compound  space group  case  functional  remark  result  expt.
CuIrMg4  I422, tetragonal  -  HSE  -  D(E) averaged from about 0.2 eV below to about 0.2 eV above EF 0.141 states/eV per atom; VRH shear modulus G 42.26 GPa; Hill-averaged Young's modulus 105.2 GPa; stiffness matrix element C11 106.8 GPa; stiffness matrix element C12 61.60 GPa; stiffness matrix element C13 35.75 GPa  -
wurtzite ZnTe  P63mc  +3.38% shear strain between [0001] and [1-100]  BEEF-vdW  -  computed band gap 1.0 eV  ZnTe (P63mc): band gap 2.3 eV (nanostructure, micro-photoluminescence of single nanowires at room temperature)
YLaK2Te4  P2/m, monoclinic  -  GGA-PBEsol  -  formation energy -1.4 eV/atom  -
Al5TiRh4  P4/mmm, tetragonal  -  revTPSS  -  D(E) averaged from about 0.2 eV below to about 0.2 eV above EF 0.342 states/eV per atom  -
ordered NaBa0.5Sr0.5Sb  P-4m2, tetragonal  -  DD-r2SCANH  -  computed band gap 2.3 eV  -
In2GaAl2As5  I-4m2  -  GGA-PBEsol  without LO-TO splitting  ω_max(Γ) 364 1/cm  -
GaIn2AgF6  P-3m1, trigonal  -  GGA-PBEsol  doubtful  direction-averaged hole mass mh (harmonic mean) 1.852 m_0  -
ordered NaLi2P0.5Sb0.5  Pmm2, orthorhombic  -  HSE  -  computed direct band gap 1.115 eV  -